Computed values

LiGa (Fd-3m), on the lattice of LiAl by r2SCAN → theoretical band gap 0.00 eV
TaRuCo2 (P4/mmm) by LDA → theoretical band gap 0.00 eV
NaPb3 (Pm-3m, cubic) by vdW-DF-cx → theoretical band gap 0.00 eV [observed: band gap = 0 eV (cubic, a metal, no gap)]
ZrSi7C8 (Pm, monoclinic) by PBE → theoretical band gap 1.37 eV
TiSSe (P3m1), on the lattice of SnSSe by PBE+D3(BJ) → theoretical band gap 0.20 eV
rhombohedral perovskite LaAlO3 by vdW-DF → theoretical band gap 3.90 eV [observed: band gap = 5.6 eV (perovskite)]
α-Zn3V2O8, (100)-plane biaxial strain: +2.4% by PBE0 → theoretical band gap 5.01 eV [observed: unstrained Zn3V2O8 (Cmce): band gap = 2.96 eV (powder, UV-vis absorption edge with integrating sphere)]
ordered MgS0.5Se0.5 (P-4m2, tetragonal) by GW (G0W0@PBE) → theoretical band gap 4.35 eV